DFT results

- ordered In0.5Ga0.5P in P3m1, biaxial ε_∥ = -1.5%, (0001) plane: HSE06@PBE theoretical E_g 1.55 eV [experiment: In0.5Ga0.5P (phase not stated): band gap 1.83 eV (p-type)]
- LiNi5 in P-62m: LAK net spin moment 0.58 μ_B/atom
- Cs3MoO3H3 in R3, ε = +2% along [1-100], all other strain components zero: HSE average nearest-neighbor distance 2.167 angstrom, distance from cesium to the closest atom in its first coordination shell 2.918 angstrom, largest Cs–ligand distance in the first coordination shell 3.286 angstrom
- Zr2N2Te in Immm: r²SCAN a-axis lattice constant 3.744 angstrom, unit-cell parameter b 4.123 angstrom, lattice constant c 12.75 angstrom, calculated density 5.705 g/cm3, average nearest-neighbor distance 2.322 angstrom
- Co3Ni2Cu in C2/m: r²SCAN ⟨d⟩ from the Ni site to its 12 NNs 2.488 angstrom
- Cr2AuSe4 in Fd-3m: PET-OMat-S (machine-learned potential) Hill shear modulus 25.77 GPa, VRH Young's modulus 68.82 GPa, elastic constant C11 99.23 GPa, elastic constant C12 54.90 GPa, elastic constant C44 28.50 GPa, VRH Poisson's ratio 0.335
- CuGa2PS2 in I-4m2: GGA-PBEsol V/N 18.9 Å^3/atom
- MnPt7 in I4/mmm: GGA-PBEsol V/N 14.8 Å^3/atom
- Tl2HCl in P4/mmm: HSE electron effective mass m* 0.38 m_0
- LaAlS3 in R-3c: HSE a-axis lattice constant 6.745 angstrom, lattice constant c 15.45 angstrom, calculated density 4.290 g/cm3, average nearest-neighbor distance 2.483 angstrom
- NiCr2TiO6 in R3: GGA-PBEsol a-axis lattice constant 4.932 angstrom, lattice constant c 13.64 angstrom, calculated density 5.314 g/cm3, average nearest-neighbor distance 1.915 angstrom
- ZrPdSi in P-62m: PET-OMat-S (machine-learned potential) (remark: without LO-TO splitting) highest-frequency Γ mode without LO–TO splitting 345 1/cm
- Ni6InSb in P4/mmm: GGA-PBEsol formation enthalpy -0.15 eV atom⁻¹
- Ti2WMn3 in P4/mmm: GGA-PBEsol elastic constant C13 122.0 GPa, elastic constant C33 426.3 GPa, elastic constant C44 70.80 GPa, largest atomic spin magnetic moment 0.480 μ_B, VRH Poisson's ratio 0.311, polycrystalline longitudinal sound velocity 6.157 km s⁻¹
- CH6N4O4 in P21/c, under an applied pressure of 8 GPa: HSE06+D3 a-axis lattice constant 3.306 angstrom, unit-cell parameter b 12.98 angstrom, lattice constant c 10.24 angstrom, calculated density 2.151 g/cm3, average nearest-neighbor distance 1.120 angstrom, distance from oxygen to the closest atom in its first coordination shell 1.244 angstrom [experiment: CH6N4O4 (P21/c): a = 3.701, b = 13.875 Å (single crystal, 296 K, single-crystal X-ray diffraction, on the paper's own axes)]
- Ti2NbVO8 in P2/m: rMS-RPBEl net spin moment 0.16 μ_B/atom
- CO2 in Pbcn, under an applied pressure of 2 GPa: r2SCAN+D3(BJ) wavenumber of the lowest-lying optical phonon at the Brillouin zone centre (negative if imaginary) -36.30 1/cm
- Zr3Ni in Pm-3n: PBEsol+DMFT largest long-lived d-shell local moment in the paramagnetic state 0.071 μ_B, maximum equal-time d-shell moment 1.074 μ_B, m*/m_band 1.065
- 4H hexagonal Ag, -1% [0001] uniaxial strain: GGA-PBEsol V/N 16.6 Å^3/atom [experiment: unstrained Ag (P63/mmc): volume 18.04 Å³/atom (diffraction)]
- In3Al2BP6 in P3m1, under an applied pressure of 4.5 GPa: r²SCAN volume change -4.917 %
- Sn3P4 in P-43m, (111)-plane biaxial strain: +1.6%, cell clamped out of plane: HSE theoretical E_g 1.46 eV
- NaLaRuH6 in F-43m: SevenNet-0 (machine-learned potential) V/N 10.8 Å^3/atom
- CuAlTe2 in P42/m: HSE formation enthalpy -0.40 eV atom⁻¹
- VW4Si3 in I4/mcm: PET-OMAD-S (machine-learned potential) Hill shear modulus 128.4 GPa, VRH Young's modulus 329.8 GPa, elastic constant C11 450.4 GPa, elastic constant C12 184.6 GPa, elastic constant C13 155.4 GPa, elastic constant C33 402.7 GPa